With r2SCAN meta-GGA, we obtain for KHg2 [Imma] a density of states within about 0.4 eV of the Fermi energy of 0.452 states/eV per atom. Calculations on a Sn-on-Ga substitution (SnGa) in ordered In0.5Ga0.5Bi [P-4m2] (25% Sn) with rSCAN yield a density of states within about 0.4 eV of the Fermi energy of 0.279 states/eV per atom. With PBEsol+SOC, we obtain for substitutional Sn (SnBi) in rhombohedral Bi (12.5% Sn) a density of states within about 0.4 eV of the Fermi energy of 0.434 states/eV per atom. Calculations on Si4C [Cm] with r2SCAN meta-GGA yield a density of states within about 0.4 eV of the Fermi energy of 0.127 states/eV per atom. With DFT (PBEsol), we obtain for a Pb-on-Al substitution (PbAl) in InAlTe3 [R-3] (1 in 6) a density of states within about 0.4 eV of the Fermi energy of 0.200 states/eV per atom. Calculations on Ta substituting for Nb in NbSnS2Se2 [P3m1] (1 in 4) with rev-vdW-DF2 yield a density of states within about 0.4 eV of the Fermi energy of 0.366 states/eV per atom. Calculations on a Se-on-As substitution (SeAs) in a sheet of In2AsBi (25% Se) with DFT (PBEsol) yield a density of states within about 0.4 eV of the Fermi energy of 0.243 states/eV per atom. Calculations on La substituting for Y (10-fold site) in Y5Ir3 [P4/ncc] (1 in 20) with r2SCAN meta-GGA yield a density of states within about 0.4 eV of the Fermi energy of 0.634 states/eV per atom. With TPSS, we obtain for a neutral Al-on-Ta antisite defect (AlTa) (site 1 of 3) in TiTa3Al2C2 [P3m1] (32-atom cell) a density of states within about 0.4 eV of the Fermi energy of 0.332 states/eV per atom. With DFT (PBE), we obtain for TiMoSi4 [F222] a density of states within about 0.4 eV of the Fermi energy of 0.373 states/eV per atom. With r2SCAN meta-GGA, we obtain for C40 VSi2 [P6_222] a density of states within about 0.4 eV of the Fermi energy of 0.439 states/eV per atom. With DFT (PBE), we obtain for a Cd-on-Bi substitution (CdBi) in Cu2BiSb [P-6m2] (under -2% of biaxial strain in the (0001) plane, 12.5% Cd) a density of states within about 0.4 eV of the Fermi energy of 0.402 states/eV per atom. Calculations on C14 Laves phase TiFe2 [P6_3/mmc] with WC (remark: doubtful) yield a density of states within about 0.4 eV of the Fermi energy of 1.111 states/eV per atom, a spin polarisation near the Fermi level of -6.91 % and a largest atomic spin magnetic moment of 1.735 Bohr magnetons. Experiment gives it an ordered moment of 1.4 μB (for Fe, the largest, on the 6h site, at 4 K). Calculations on neutral Cu in an interstitial position (Cu(i)) in MoSi3C4 [P3m1] (32-atom cell) with DFT (PBEsol) (remark: doubtful: the average over energy may be far from the value at the Fermi level itself, and can even change the other way) yield a density of states within about 0.4 eV of the Fermi energy of 0.345 states/eV per atom. Calculations on FeNiP [P-62m] with DFT (PBEsol) yield a density of states within about 0.4 eV of the Fermi energy of 0.624 states/eV per atom, a spin polarisation near the Fermi level of -52.84 % and a largest atomic spin magnetic moment of 1.257 Bohr magnetons. With DFT-LDA, we obtain for Ga substituting for Sn (site 2 of 4) in SnSTe [P3m1] (8.33% Ga) a density of states within about 0.4 eV of the Fermi energy of 0.325 states/eV per atom. Calculations on a neutral Sn vacancy (VSn) (next to 4 Sn) in ordered Si0.5Sn0.5 [P3m1] (24-atom cell) with r2SCAN meta-GGA yield a density of states within about 0.4 eV of the Fermi energy of 0.276 states/eV per atom. With DFT (PBE), we obtain for a Zr-on-W substitution (ZrW) (next to 4 Ge and 6 Si) in WSiGe [Pmmn] (25% Zr) a density of states within about 0.4 eV of the Fermi energy of 0.265 states/eV per atom. With rev-vdW-DF2, we obtain for a neutral Si vacancy (VSi) (site 5 of 5) in CSi5 [P3m1] (24-atom cell) (remark: doubtful) a density of states within about 0.4 eV of the Fermi energy of 0.219 states/eV per atom. Calculations on Fe3Ge2 [P-6m2] with DFT-LDA yield a density of states within about 0.4 eV of the Fermi energy of 0.938 states/eV per atom, a spin polarisation near the Fermi level of -33.24 % and a largest atomic spin magnetic moment of 1.848 Bohr magnetons. Calculations on ordered Sn0.25Ge0.75 [P3m1] with DFT-LDA yield a density of states within about 0.4 eV of the Fermi energy of 0.116 states/eV per atom. Calculations on a W-on-Nb substitution (W(Nb)) (site 2 of 3) in TaNb3V2N6 [P3m1] (11.1% W) with r2SCAN meta-GGA yield a density of states within about 0.4 eV of the Fermi energy of 0.115 states/eV per atom. Calculations on a neutral Mo vacancy (VMo) in TaMoS3Se [P3m1] (24-atom cell) with optB88-vdW (remark: doubtful) yield a density of states within about 0.4 eV of the Fermi energy of 0.690 states/eV per atom. Calculations on Y substituting for Sr in SrZrB4C4 [P4/m] (1 in 4) with DFT-LDA yield a density of states within about 0.4 eV of the Fermi energy of 0.129 states/eV per atom. With SCAN, we obtain for neutral H in an interstitial position (H(i)) in Si2CGe [P3m1] (32-atom cell) a density of states within about 0.4 eV of the Fermi energy of 0.130 states/eV per atom. With DFT (PBEsol), we obtain for Ti2HfCN2 [P-3m1] a density of states within about 0.4 eV of the Fermi energy of 0.328 states/eV per atom. Calculations on Cu3Al5 [Pm] with DFT (PBEsol) yield a density of states within about 0.4 eV of the Fermi energy of 0.315 states/eV per atom. Calculations on a neutral Li vacancy (VLi) (8-fold site) in Li2AgIn2 [R3m] (35-atom cell) with r2SCAN meta-GGA yield a density of states within about 0.4 eV of the Fermi energy of 0.226 states/eV per atom. With DFT-LDA, we obtain for ε-ZrH2 a density of states within about 0.4 eV of the Fermi energy of 0.258 states/eV per atom. Calculations on Hf3TiCN3 [Cm] with DFT (PBE) yield a density of states within about 0.4 eV of the Fermi energy of 0.302 states/eV per atom. Calculations on a neutral Al vacancy (VAl) in Ga2AlPSb2 [P3m1] (24-atom cell) with DFT (PBEsol) yield a density of states within about 0.4 eV of the Fermi energy of 0.316 states/eV per atom. With WC, we obtain for Ga2AlBN2As2 [Pm] a density of states within about 0.4 eV of the Fermi energy of 0.097 states/eV per atom.